rhombohedral F (space group No. 166) | r²SCAN+D3(BJ) (remark: without LO-TO splitting) | highest optical phonon frequency at Γ 1036 cm-1
kesterite Cu2ZnSnSe4 (space group I-4), at 6 GPa | DFT (PBEsol) | volume 21 Å3/atom [expt.: Cu2ZnSnSe4 (I-42m) at ambient pressure: volume 22.93 Å³/atom (diffraction)]